First-principles data

Q: What does r²SCAN give for trigonal HgPt<sub>2</sub>S<sub>3</sub> in P-3m1?
A: The bulk modulus is 70 GPa.

Task: estimate the r²SCAN result for rhombohedral Zr<sub>3</sub>NbCo<sub>8</sub> in R3m.
Answer: V/N 14 Å^3/atom

Q: What does Boltzmann equation in the hybrid HSE06 give for orthorhombic Y<sub>3</sub>GaS<sub>6</sub> in Cmc2<sub>1</sub> (temperature: 300)?
A: The average lattice thermal conductivity at 300 K from the Boltzmann transport equation (HSE06) is 3.27 W m⁻¹ K⁻¹, the lowest principal lattice thermal conductivity (LTC) at 300 K from an HSE06 phonon BTE calculation is 2.50 W m⁻¹ K⁻¹, the lattice thermal conductivity anisotropy ratio κ<sub>max</sub>/κ<sub>min</sub> at 300 K (BTE, HSE06) is 1.54, the mode-averaged relative phonon linewidth ⟨Γ/ω⟩ (HSE06 + BTE, 300 K) is 1.61 % and the coherence fraction κ<sub>C</sub>/κ<sub>L</sub> at 300 K (HSE06, BTE) is 7.86 %.

Task: estimate the r2SCAN+D4 result for rhombohedral BiSb in R3m.
Answer: net magnetization 0.0 Bohr magnetons per atom

Q: What does r²SCAN give for hexagonal Ba<sub>3</sub>Ir(CN)<sub>3</sub> in P6<sub>3</sub>/m?
A: The m*<sub>e</sub> along the lightest axis is 0.50 m_0, the effective electron mass m<sub>n</sub>* in the direction of largest mass is 1.48 m_0, the energy of the next band above the CBM at the same k-point, relative to the CBM is 0.66 eV, the smallest vertical gap to the next band up among states near the conduction band edge is 0.58 eV, the abs(E<sub>c</sub>↑ − E<sub>c</sub>↓) is 0.00 eV and the hole effective mass in the lightest direction is 0.86 m_0.

Q: What does r²SCAN give for stannite Cu2ZnSiS4 in I-42m?
A: The V/N is 18 Å^3/atom.
As measured, Cu2ZnSiS4 (Pmn21) has a volume of 18.26 Å³/atom (296 K, diffraction).

Q: What does GGA-PBEsol give for monoclinic Y<sub>6</sub>As<sub>5</sub> in C2/m?
A: The modulus of elasticity in shear is 47 GPa and the elastic modulus is 115 GPa.

Q: What does linear response in r2SCAN give for rhombohedral Zr<sub>3</sub>Ru<sub>4</sub>In in R-3m?
A: The r2SCAN e-ph coupling parameter λ (incl. SOC correction, if any) is 0.24.

Task: estimate the r²SCAN result for WC-type ZrTe.
Answer: bulk modulus 100 GPa

Q: What does HSE give for rhombohedral Sr<sub>6</sub>MgZr(BO<sub>3</sub>)<sub>6</sub> in R-3?
A: The calculated smallest valence-to-conduction band separation at the same k-point is 6.17 eV and the calculated electronic band gap E<sub>g</sub> with SOC included is 6.14 eV.

Q: What does r²SCAN give for tetragonal ScHf<sub>4</sub>N<sub>4</sub> in I4/m?
A: The formation enthalpy is -1.8 eV per atom.

Q: What does Boltzmann equation in r2SCAN+rVV10 give for orthorhombic In<sub>4</sub>BiP<sub>3</sub> in Amm2 (remark: without scattering by electrons; metallic, and in good metals electrons carry most of the heat; the lattice part leaves out scattering by electrons, so may be too high)?
A: The κ<sub>ph</sub> anisotropy ratio (max/min, 300 K, r2SCAN-BTE) is 1.38, the lowest directional κ<sub>L</sub> at 300 K (r2SCAN, phonon BTE) is 6.04 W m⁻¹ K⁻¹ and the average lattice thermal conductivity at 300 K (r2SCAN+rVV10) is 6.85 W m⁻¹ K⁻¹.

Q: What does r2SCAN+rVV10 give for a (11-20)-oriented surface of hexagonal Sm<sub>3</sub>WO<sub>6</sub>Cl<sub>3</sub> in P6<sub>3</sub>/m?
A: The surface energy γ is 0.8 J/m^2.

Task: estimate the Boltzmann equation in r2SCAN+U, with Y's mass set to 22.2 result for Y2Mn2O7 in Fd-3m (temperature: 300, mass of: Y, mass: 22.2) (remark: without scattering by spins).
Answer: κ<sub>lat</sub>,b(300 K) from r²SCAN+U BTE calculations with the mass of one atomic species changed 9.27 W m⁻¹ K⁻¹ and κ<sub>ph</sub> ∥ c (300 K, phonon BTE, r2SCAN+U, mass of one atomic species changed) 9.27 W m⁻¹ K⁻¹

Q: What does r²SCAN give for the (331) surface of Li2IrGa in F-43m?
A: The surface energy γ is 1.1 J/m^2.

Task: estimate the r2SCAN+rVV10 result for CsLiZnS2 in I-4m2.
Answer: net magnetization 0.0 Bohr magnetons per atom